crystal  space group  system  theory  remark  result  observed
Ti2V3O10  Pmn21  -  HSE06, on the structure from r2SCAN+U  -  electronic permittivity 6.71  -
LaFeC2  Amm2  double counting: fixed, bands: r2scan, kelvin: 600  r2SCAN+DMFT at 600 K with a fixed double counting  with mostly assumed scattering  paramagnet's power factor at 600 K by DMFT 0.0 μW/(cm K²); paramagnet's electronic thermal conductivity at 600 K by DMFT 11.1 W/(m K)  -
barium tantalum tungsten nitride (Ba2TaW3N9)  P63/m  -  r2SCAN  -  formation energy -0.9 eV per atom  -
Hg2NbSbO6  C2  -  HSE06  -  volume 18 Å³ per atom  -
barium sulfide (BaS8)  C2  element: Ba  r2SCAN, harmonic  -  lowest optical phonon at Γ (negative if imaginary) by r2SCAN 37 cm⁻¹; highest phonon at Γ without the LO shift by r2SCAN 480 cm⁻¹; lowest phonon among the waves that double the cell (negative if imaginary) by r2SCAN 14 cm⁻¹; most imaginary phonon (negative, or 0 if there is none) by r2SCAN 0 cm⁻¹; top of the phonon spectrum by r2SCAN 482 cm⁻¹; mean phonon frequency by r2SCAN 210 cm⁻¹  -
Li-Pd-Au compound Li2PdAu  P4/mmm  -  r2SCAN  -  computed band gap 0.0 eV  -
cobalt nickel silicide (CoNi3Si8)  I4/mmm  -  r2SCAN  -  density 4.99 g/cm³; energy above competing phases -6 meV/atom; cohesive energy 5.07 eV/atom; states at Fermi level 0.12 per eV per atom  -
Co6C9Te8  P-3m1  (0001) slab  r2SCAN  -  surface energy 0.0 J/m²  -
barium praseodymium copper sulfide (BaPrCuS3)  Cmcm  -  HSE06  4f levels left out  computed least direct gap 2.26 eV  BaPrCuS3 (Pnma): band gap = 2.1 eV (powder)
perovskite calcium iridate  -  -  r2SCAN  -  shear modulus 71 GPa; Young's modulus 191 GPa  -
SnNb6Se8  P-3  -  r2SCAN  -  root-mean-square Fermi velocity 4.14 10⁵ m/s  -
Ag2HgSiTe4  Pmn21  -  r2SCAN  -  shear modulus 15 GPa; Young's modulus 39 GPa  -
Mg3VO4  Pm-3m  temperature: 300, mass of: V, mass: 24.3  Boltzmann equation in r2SCAN+U, with V's mass set to 24.3  -  mean width of the phonons, as a share of their frequency, at 300 K by the Boltzmann equation in r2SCAN+U, with one element's mass changed 0.60 %; share of the lattice thermal conductivity that is tunnelling between modes at 300 K by the Boltzmann equation in r2SCAN+U, with one element's mass changed 1.21 %; share of the heat-carrying phonons' scattering that is by four-phonon collisions at 300 K by the Boltzmann equation in r2SCAN+U, with one element's mass changed 9.7 %; free path beyond which half of the heat is carried at 300 K by the Boltzmann equation in r2SCAN+U, with one element's mass changed 76.8 nm  -
K4SnSi7As12  C2/c  -  r2SCAN  -  bulk modulus 36 GPa  -
cobalt scandium oxide (CoSc3O6)  R-3  -  r2SCAN  -  magnetic moment 0.0 μB per atom  -
Cs6MgTl6Ge6  R-3  (4-1-32) surface  r2SCAN  perhaps lowered by a distortion  surface energy 0.2 J/m²  -